DFT results

formula & space group & case & method & remark & result & expt. \\
\hline
hexagonal ordered Si$_{0.5}$Ge$_{0.5}$ & P$\bar{6}$m2 & - & Tersoff (force field) & without LO-TO splitting & highest-frequency Γ mode without LO–TO splitting 507 1/cm & Si0.5Ge0.5 (diamond-type random alloy, Fd-3m): highest zone-centre phonon = 490 cm⁻¹ (film, 300 K, Raman scattering) \\
monoclinic MgCdZnO$_{3}$ & Cm & Cm order with 50% unlike pairs & PBEsol & - & volume 13 Å^3/atom & - \\